Simulation summary

According to r²SCAN+rVV10, orthorhombic Ga1 Ge1 Sb1 [Pmma, no. 51] has a bulk elastic modulus of 56 GPa.

At the SCAN level, Bi2Ge2O7 [Fd-3m] shows a bulk elastic modulus of 197 GPa.

According to r²SCAN, NbTl3Sn [R-3m] has a bulk elastic modulus of 61 GPa.

At the r²SCAN+rVV10 level, MnGaAlTe3Se [P3m1] shows a bulk elastic modulus of 32 GPa.

According to r²SCAN, tetragonal Co5 Rh4 Zr1 [P4/m, no. 83] has a bulk elastic modulus of 202 GPa.

At the r²SCAN+U level, MnFeSc2O6 [P31m] shows a bulk elastic modulus of 189 GPa.

According to GGA-PBEsol, cubic Co3 In2 Rh1 Ti2 [Pn-3m, no. 224] has a bulk elastic modulus of 183 GPa.

According to r²SCAN, tetragonal B4 Ta1 V4 [I4/mmm, no. 139] has a bulk elastic modulus of 250 GPa.

According to r²SCAN+rVV10, rhombohedral Sc2CHF [R-3m, no. 166] has a bulk elastic modulus of 75 GPa.

According to r²SCAN, cubic Ru3 V1 [Pm-3m, no. 221] has a bulk elastic modulus of 301 GPa.

At the r²SCAN level, YMn3Au2 [P6/mmm] shows a bulk elastic modulus of 95 GPa.

At the r²SCAN+U level, orthorhombic Cr1 Cu1 O4 [Cmcm, no. 63] shows a bulk elastic modulus of 82 GPa.

At the r²SCAN+rVV10 level, LiCdIn3Bi4 [P-43m] shows a bulk elastic modulus of 38 GPa.

At the r²SCAN level, monoclinic O4 Ti1 Zr1 [P21/c, no. 14] shows a bulk elastic modulus of 142 GPa. As measured, O4 Ti1 Zr1 (columbite-type (alpha-PbO2), disordered cations, Pbcn) has a bulk modulus of 144 GPa (ceramic, 300 K, high-pressure x-ray diffraction).

According to r²SCAN, triclinic Hf2 O13 Sn4 Ta2 [P1, no. 1] has a bulk elastic modulus of 114 GPa.

At the GGA-PBEsol level, cubic Re1 Tc3 [Pm-3n, no. 223] shows a bulk elastic modulus of 337 GPa.

According to r²SCAN, trigonal N4 Si3 [P-3m1, no. 164] has a bulk elastic modulus of 107 GPa. In experiments on N4 Si3 (phase not stated), the bulk modulus is 235 GPa (ceramic).

According to r²SCAN+rVV10, trigonal Hg1 In4 Se9 Zn2 [P3m1, no. 156] has a bulk elastic modulus of 46 GPa.

At the r²SCAN level, ZnMo2O7 [C2] shows a bulk elastic modulus of 62 GPa.

According to r²SCAN, orthorhombic Cl4 Si1 [Pbcn, no. 60] has a bulk elastic modulus of 3 GPa.

According to r²SCAN+U+rVV10, K4LiFe3Cl14 [C2/m] has a bulk elastic modulus of 27 GPa.

At the r²SCAN level, HfFe9Ge4Si2Bi [R3m] shows a bulk elastic modulus of 137 GPa.

At the GGA-PBEsol level, orthorhombic Al2 Cu1 Fe3 [Amm2, no. 38] shows a bulk elastic modulus of 167 GPa.

At the r²SCAN level, hexagonal Fe4 Ge1 O8 [P63mc, no. 186] shows a bulk elastic modulus of 161 GPa.